First-principles data

crystal	symmetry	system	functional	remark	result	lab value
In2SeS	P2/m	-	WC	doubtful: it includes the strain energy of another functional's geometry	E_f -0.48 eV/atom	-
In3Al2As2Bi3	Imm2	-	PBEsol	metallic, and in good metals electrons carry most of the heat; the lattice part leaves out scattering by electrons, so may be too high	lowest q = 0 optical phonon frequency ν_opt (minus sign if imaginary) 22.87 cm-1; average lattice thermal conductivity at 300 K 3.324 W/(m K); average lattice thermal conductivity of the isotopically pure crystal at 300 K 3.325 W/(m K)	-
Ta2TiCo9	P-3m1	+1.5% biaxial strain in the (0001) plane	r2SCAN	-	V/N 11.7 Å³ per atom	-
CuBTe2	I-42d	-	LDA	-	theoretical lowest direct bandgap 1.083 eV	-
YRh	P6_3/mmc	-	HSE06	-	theoretical band gap 0.00 eV	-
Nb2TiSiC4	P3m1	+1.5% shear strain between [1-100] and [0001]	PET-OMat-S (machine-learned potential)	-	E(ε) − E(0) 0.497 meV per atom; shear stress σs 0.769 GPa	-
MgIn2SeS3	P1	-	r2SCAN	-	lowest q = 0 optical phonon frequency ν_opt (minus sign if imaginary) 78.21 cm-1; ⟨ε∞⟩ 5.093; directionally averaged long-wavelength refractive index 2.257	-
Cd5Hg3S8	P3m1	-3% biaxial strain in the (0001) plane	vdW-DF3-opt2	doubtful: the gap is so narrow that the bands may be crossed or inverted	theoretical lowest direct bandgap 0.114 eV	-
InSc3Ag2	P4/mmm	-	OFR2	-	E_f -0.36 eV/atom	-
Pb4O2F2IBr	Cmm2	-	r2SCAN	-	average electron effective mass 0.34 m_0	-
Ba2ZrTiO6	Fm-3m	-	rigid-ion Morse (force field)	doubtful: the cell and its end members may not have kept one structure	formation energy referenced to the R3m phases of BaTiO3 and BaZrO3 -9.633 meV per atom	-
germanium(IV) selenide	P4_12_12	-	HSE06	-	theoretical band gap 1.99 eV	GeSe2 (amorphous): optical gap 2.18 eV (298 K, Tauc gap)
CSi9	R3m	-	r2SCAN	-	crystallographic density Dx 2.414 g/cm³; average distance from each atom to its closest neighbor 2.217 Å; unit cell dimension a 3.713 Å; c 45.77 Å; mean distance d_avg of the 4 nearest atoms from the C site 2.140 Å	-
Pt2HfGe2	I4/mmm	-	PET-OMat-S (machine-learned potential)	doubtful: it relaxed to a cell whose proportions differ from the given one's by over 8%	V/N 17.9 Å³ per atom	-
digallium pentatelluride	I4/m	-1.2% biaxial strain in the (001) plane	PBEsol	-	V/N 29.3 Å³ per atom	-
RhSn2	Fm-3m	+1% biaxial strain in the (001) plane	HSE06	-	V/N 21.2 Å³ per atom	unstrained RhSn2 (I4/mcm): volume 19.25 Å³/atom (diffraction)